Q: What does r2SCAN+rVV10 give for CoVO₃ in Pnma?
A: The density is 5.21 g/cm³, the energy above competing phases is 13 meV/atom and the cohesive energy is 5.80 eV/atom.

Q: What does DFT-HSE06 give for Hg₂HfF₆ in C2/c?
A: The theoretical least direct gap is 3.35 eV.

Q: What does r2SCAN+U give for BaMn₃O₄ in Pmn2₁?
A: The theoretical least direct gap is 1.45 eV.

Q: What does LDA against the same structure give for Gd(OH)₃ in P2₁ (compare: structure)?
A: The energy in LDA above the lower structure in its try's report is 22 meV per atom.

Q: What does DFT-PBE give for Ni₆Cd₂B in Fm3̄m?
A: The volume is 12.2 Å³/atom.

Q: What does r2SCAN+rVV10 give for CsAgFeF₆ in P4₁?
A: The volume is 16.6 Å³/atom.
Experimentally, CsAgFeF6 (Pnma) has a volume of 16.27 Å³/atom (diffraction).

Task: estimate the DFT-r2SCAN result for VTcBr₂Cl₄ in C2.
Answer: volume 25.6 Å³/atom

Q: What does r2SCAN+rVV10 give for AgTaO₃ in R3̄c?
A: The density is 9.32 g/cm³, the energy above competing phases is -7 meV/atom and the cohesive energy is 6.28 eV/atom.
Experiment gives AgTaO3 (perovskite type) a density of 9.244 g/cm³ (X-ray cell volume).